cubic perovskite RbPbBr₃ (at 2 GPa) was studied in PBE+D3(BJ), where its calculated electronic band gap equals 1.25 eV.
HfGeSi₂O₈ (Immm) was studied in LAK, where its CBM effective mass equals 0.39 m_0.
ordered Ta₁.₅Nb₁.₅Sn (Pmm2) (under uniaxial strain of +2% in the [100] direction, other dimensions fixed) was studied in PBEsol, where its mean NN distance equals 2.698 Å, its minimum distance from Nb to its nearest neighbors equals 2.586 Å and its distance from Nb to its farthest first-shell neighbor equals 3.273 Å.
Within rev-vdW-DF2, Ca₂BiTaO₆ (Pmm2) is found to have a V/N of 16.5 Å³ per atom.
Within MACE-MPA-0 (machine-learned potential), Ru₂FeSi (Fm3̄m) (remark: without LO-TO splitting) is found to have a highest Γ-point phonon frequency of 293 cm-1.
Within PBE, EuGa₂S₂Se₂ (Pm) ((001) plane strained biaxially by +1.5%) is found to have a distance from Se to its farthest first-shell neighbor of 2.484 Å and a strain component in the direction normal to (001) of -0.721 %.
Within r2SCAN, PbSrSn₂O₆ (I4̄2m) is found to have a V/N of 13.4 Å³ per atom.
Ca₄CBr₄ (I4/mmm) was studied in PBEsol, where its V/N equals 24.1 Å³ per atom.
InScO₃ (R32) was studied in MACE-MPA-0 (machine-learned potential), where its G_VRH equals 68.54 GPa, its E_VRH equals 179.9 GPa, its C11 equals 270.1 GPa, its C12 equals 133.6 GPa, its C13 equals 104.8 GPa and its C33 equals 226.3 GPa.
Within GFN1-xTB (tight binding), TiMoS2Se2 (P3m1) (-1% uniaxial strain along [1-100]) (remark: doubtful: it relaxed to a cell whose proportions differ from the given one's by over 8%) is found to have an energy relative to the unstrained structure of 0.593 meV/atom and a uniaxial tensile stress (negative in compression) of -1.082 GPa.
Within SevenNet-0 (machine-learned potential), Sc₂Mo₄Al₃C₃ (Cmcm) ((001) plane strained biaxially by -1.6%) is found to have a V/N of 14.2 Å³ per atom.
BaSrTi2O6 (Cm) (-0.5% uniaxial strain along [010]) was studied in SevenNet-0+D3(BJ) (machine-learned potential), where its V/N equals 12.6 Å³ per atom.
Within PET-OMAD-S (machine-learned potential), Re₂Ag (Fmmm) is found to have a formation energy of 0.42 eV atom⁻¹.
Within PET-MAD-S 1.6+D3(BJ) (machine-learned potential), TlGa₃AlSb₅ (R3m) is found to have a G_VRH of 24.19 GPa, an E_VRH of 62.12 GPa, a C11 of 83.71 GPa, a C12 of 30.75 GPa, a C13 of 26.57 GPa and a C33 of 96.18 GPa.
ordered CdSe₀.₅Te₀.₅ (R3m) was studied in revPBE+D3(BJ), where its V/N equals 31.2 Å³ per atom.
Within PBE, CdSeO₄ (Cmcm) is found to have a distance from Cd to its farthest first-shell neighbor of 2.377 Å.
La₃AlC (Pm3̄m) ((001) plane strained biaxially by -3%) was studied in PBE, where its ρ_calc equals 5.616 g/cc, its mean NN distance equals 2.757 Å, its minimum distance from C to its nearest neighbors equals 2.523 Å, its distance from C to its farthest first-shell neighbor equals 2.646 Å and its strain component in the direction normal to (001) equals 1.710 %.
Within vdW-DF-cx, Ge₂Si (I4̄m2) is found to have a calculated minimum vertical band gap of 0.553 eV.
TaRuS₄ (P2₁/c) (at 15 GPa) was studied in r2SCAN, where its V/N equals 15.5 Å³ per atom.
Within rSCAN, In3P2Sb (I-4m2) is found to have a V/N of 28.5 Å³ per atom.
Ti₃C₂Si (P6₃/mmc) ((112̄0) plane strained biaxially by -0.75%) was studied in PBE, where its V/N equals 12.0 Å³ per atom. Experiment gives unstrained Ti3C2Si (P63/mmc) a volume of 11.89 Å³/atom (diffraction).
Within r2SCAN, a 2D form of B₂PN (in-plane strain: +3%, biaxial) is found to have an ionization potential (IP) of 5.41 eV.
Within HSE06@PBE, SrAl₄O₇ (C2/c) (-3.6% [100] uniaxial strain) is found to have a calculated minimum vertical band gap of 5.606 eV. In the lab, SrAl4O7 (C2/c) shows an optical gap of 5.11 eV (powder, doped with 15% Dy3+, combustion synthesis, UV absorption).
CsN₂ (I4/mmm) was studied in r2SCAN, where its frequency of the lowest Γ-point optical mode (negative values denote imaginary frequencies) equals 155.9 cm-1.
Within PBEsol, ordered Ge₀.₂₅Si₀.₇₅O₂ (Cmmm) ((001) plane strained biaxially by -0.8%) is found to have a calculated electronic band gap of 3.96 eV.
Within vdW-DF, SnPbHf2O6 (Amm2) is found to have a directionally averaged hole effective mass (harmonic mean) of 0.641 m_0.
Within PBEsol+D3(BJ), Ga₂AlAs₂Sb (I4̄m2) is found to have a frequency of the lowest Γ-point optical mode (negative values denote imaginary frequencies) of 54.85 cm-1.
InGaPAs (P3m1) (-3% uniaxial strain along [0001], other dimensions held) was studied in GW (G0W0 from PBE), where its calculated minimum vertical band gap equals 0.670 eV.
rock-salt SrSe was studied in PBE+D3, where its calculated minimum vertical band gap equals 2.769 eV. Measurements on it find a smallest direct gap of 4.47 eV (single crystal, optical spectra).
CoVO₄ (Cmmm) was studied in PBE, where its formation energy equals -1.76 eV atom⁻¹.
Within EAM (force field), TiTa₃Co₈ (P4̄m2) ((001) plane strained biaxially by -3%) is found to have an energy relative to the unstrained structure of 18.90 meV/atom and an avg. in-plane stress (+ = tension) of -7.997 GPa.
ZrVF6 (I4/mmm) was studied in PBEsol, where its V/N equals 16.5 Å³ per atom. Experimentally, ZrVF6 (Fm-3m) has a volume of 16.74 Å³/atom (diffraction).